PBE+D3(BJ) gives tetragonal ordered InSb0.25As0.25P0.5 (P-42m) a formation energy from the elements of -0.12 eV per atom.

DFT (PBEsol) predicts that RbO (Immm) has a length of lattice vector a of 4.166 angstrom, a cell parameter along the b axis of 5.931 angstrom, a lattice parameter c of 7.020 angstrom, a theoretical density of 3.885 g cm⁻³, a mean nearest-neighbour distance of 2.148 angstrom and a Rb–neighbour distance averaged over the 6 closest atoms of 2.815 angstrom. When it is measured, a = 4.201 Å (experimental cell quoted from Crystal Structures 1, on the paper's own axes) and the density is 3.802 g/cm³ (X-ray density).

HSE06@PBE predicts that the (11-20) surface of trigonal ordered CdSe0.5Te0.5 (P3m1) (film thickness 11.1 Å) has an electron affinity of 3.91 eV.

MACE-MPA-0 (machine-learned potential) gives monoclinic Fe2CoNiB4 (Pm) a bulk elastic modulus of 257 GPa.

PET-MAD-S 1.6 (machine-learned potential) predicts that monoclinic NbWGe2Si2 (C2/m) has a G_VRH of 144.5 GPa, an E_VRH of 334.8 GPa, a ν_H of 0.158, a polycrystalline P-wave velocity of 6.300 km/s, an aggregate shear-wave velocity V_S of 4.014 km/s and a Debye temperature (elastic) of 535.6 K.

MS2 gives a sheet of Al2SeS (R3m) (3 layers) an electron affinity of 4.09 eV.

PBE0@PBE gives InGaP2 (Cm) a calculated largest spacing between adjacent energy levels near the Fermi level of 1.806 eV and a calculated HOMO-LUMO energy gap ΔE_HL of 1.806 eV. Experiment gives InGaP2 (phase not stated) a band gap of 1.83 eV (p-type layer in tandem cell).

r²SCAN+rVV10 gives the (001) surface of chlorargyrite (silver monochloride) (film thickness 10.9 Å) an ionization potential of 5.78 eV. In the lab, AgCl (Fm-3m) shows an ionisation energy of 6 eV (photoemission threshold).

PET-OMat-S (machine-learned potential) gives AgNiIn (I4mm) a formation energy from the elements of 0.04 eV per atom.

HSE06@PBE predicts that monoclinic ordered Si0.25Ge0.75O2 (C2) has a calculated electronic band gap of 5.70 eV.

r²SCAN+D3(BJ) predicts that a sheet of 1T-tantalum disulphide (number of layers: 4) has an average DOS within approximately ±0.2 eV of the Fermi level of 0.505 states/eV per atom.

DFT (PBE) predicts that NaBiS2 (R-3m) (remark: doubtful: it includes the strain energy of another functional's geometry) has a formation energy from the elements of -0.74 eV per atom.